DFT results

ordered Ba0.5Sr1.5CaTcO6 [P-4] was studied in SevenNet-0 (machine-learned potential), where its E_form equals -2.45 eV atom⁻¹.
A 2D sheet of VTe4 [P4/nbm] (1L) was studied in PBEsol+DMFT, where its largest screened d-shell local moment in the paramagnetic phase equals 1.594 μB and its largest instantaneous d-shell moment m_inst equals 2.276 μB.
Within r2SCAN meta-GGA, a (110)-oriented surface of BaGeAs2 [I-42d] (13.2 Å thin film) is found to have an electron affinity (EA) of 3.08 eV.
A (100)-oriented surface of Ag2HgSI2 [Cmc21] (20.3 Å thin film) was studied in HSE06 hybrid DFT, where its computed band-gap energy equals 2.46 eV.
MgSc3Fe2 [P4/mmm] was studied in HSE06 hybrid DFT (remark: doubtful: it includes the strain energy of another functional's geometry), where its E_form equals 0.18 eV atom⁻¹.
Within HSE06 hybrid DFT, Fe3Co2Ni [P4mm] (remark: doubtful: it includes the strain energy of another functional's geometry) is found to have an E_form of -0.01 eV atom⁻¹.
LaSb2O4Cl [P4/mmm] was studied in HSE06 hybrid DFT, where its cell length a equals 3.842 Å, its c lattice constant equals 8.969 Å, its ρ_calc equals 6.043 g/cc, its mean nearest-neighbour (NN) spacing equals 2.352 Å and its average distance d_avg from Cl to the 20 nearest atoms equals 3.505 Å.
Within HSE06+D3, ordered ZnSn0.5Ge0.5S3 [R3] is found to have a volume per atom of 20.3 Å^3/atom.
Within PET-MAD-S 1.6 (machine-learned potential), Ca2PdPtAu2Al4 [Amm2] is found to have an E_form of -0.83 eV atom⁻¹.
Within PBEsol+DMFT, nitrogen replacing oxygen (5-fold site) in Sr2CrNbO6 [C2/m] (on 1 of 18 sublattice sites) (remark: not the ground state) is found to have a largest screened d-shell local moment in the paramagnetic phase of 2.859 μB and a largest instantaneous d-shell moment m_inst of 3.028 μB.
Within HSE06 hybrid DFT, TaC [P-62m] is found to have a computed band-gap energy of 0.00 eV.
Si2GeC2 [Cm] was studied in r2SCAN meta-GGA, where its electronic DOS in a window of about ±0.4 eV centered on the Fermi energy equals 0.081 states/eV per atom and its mixing enthalpy with respect to Imm2 Ge3C2 and Imm2 Si3C2 equals -34.18 meV/atom.
Zirconium replacing tantalum in TaVPd6 [P4/mmm] (on 1 of 4 sublattice sites) was studied in HSE06 hybrid DFT, where its substitutional energy equals -1.67 eV.
A neutral hafnium vacancy in ordered Hf0.5Zr0.5PdCuAl [P-4m2] (32-atom supercell, elemental reference states) was studied in PET-MAD-S 1.6 (machine-learned potential), where its formation energy E_f equals 1.42 eV.
Within r2SCAN meta-GGA, a (010)-oriented surface of Hf4O [Fdd2] (13.9 Å thin film) is found to have a specific surface energy of 2.65 J/m2.
Within HSE06 hybrid DFT, a (100)-oriented surface of Ca3Ag2Zn [Cmmm] (12.8 Å thin film) (remark: doubtful: it includes the strain energy of another functional's geometry) is found to have a specific surface energy of 0.59 J/m2.
HfCoNi3Ga3 [I212121] was studied in r2SCAN meta-GGA, where its electronic DOS in a window of about ±0.4 eV centered on the Fermi energy equals 0.617 states/eV per atom and its mixing enthalpy with respect to P4/mmm HfCo4Ga3 and P4/mmm HfNi4Ga3 equals 11.99 meV/atom.
Neutral interstitial argon in ordered In0.5Al0.5Se [Cc] (32-atom supercell, elemental reference states) was studied in DFT (PBEsol), where its formation energy E_f equals 1.44 eV.
Within DFT-LDA, gallium replacing tin in ordered Sn0.25Ge0.25Si0.5O2 [P2/m] (on 1 of 4 sublattice sites) (remark: doubtful: it includes the strain energy of another functional's geometry) is found to have a substitutional energy of -0.31 eV.
A neutral indium vacancy in beta-InSe [P63/mmc] (Se-rich limit, 32-atom supercell) was studied in MACE-MPA-0 (machine-learned potential) (remark: doubtful: it includes the strain energy of another functional's geometry), where its formation energy E_f equals 0.75 eV.
Ti2InN MAX phase was studied in HISS, where its electronic DOS in a window of about ±0.2 eV centered on the Fermi energy equals 0.388 states/eV per atom.
Within MS0, Fe3B2 [Immm] is found to have a net magnetic moment μ of 1.20 Bohr magnetons per atom.
A (110)-oriented surface of AgCu9 [P4/mmm] (5.5 Å thin film) was studied in DFT-LDA, where its workfunction equals 4.74 eV.
Ti2NbMo3 [Amm2] was studied in DFT-LDA, where its electronic DOS in a window of about ±0.2 eV centered on the Fermi energy equals 0.918 states/eV per atom.
Within BEEF-vdW, YZrCoNiAl [Pmm2] (remark: doubtful: it includes the strain energy of another functional's geometry) is found to have an E_form of -0.44 eV atom⁻¹.
Within PET-MAD-S 1.6 (machine-learned potential), Sc4GeTe4 [C2/m] is found to have a bulk modulus K of 45 GPa.
Within DFT (PBEsol), a neutral zinc-on-scandium antisite (13-fold site) in YSc2Zn [P4mm] (32-atom supercell) is found to have an electronic DOS in a window of about ±0.4 eV centered on the Fermi energy of 1.346 states/eV per atom.
Within HSE06 hybrid DFT, the (11-20) surface of Nb4AlSiC2 [P-6m2] (7.8 Å film) is found to have a workfunction of 3.75 eV.
Within HSE06 hybrid DFT, zinc replacing gallium (next to 5 Ga) in BaCoGa6 [P4/mmm] (8.33% Zn substitution) is found to have an electronic DOS in a window of about ±0.4 eV centered on the Fermi energy of 0.353 states/eV per atom.
Within PET-OMat-S (machine-learned potential), K2MnCl6 [Fm-3m] is found to have a volume per atom of 26.9 Å^3/atom. Experiment gives it a volume of 24.92 Å³/atom (diffraction).
The (001) surface of YNiO3 [Pnma] (5.1 Å film) was studied in DFT-LDA, where its electron affinity (EA) equals 5.56 eV.
Y substituting for Ag in AgBC4N4 [P-43m] (1 in 4) was studied in r2SCAN meta-GGA, where its total spin magnetic moment of the cell equals 2 μB and its highest spin magnetic moment among all atomic sites equals 0.226 μB.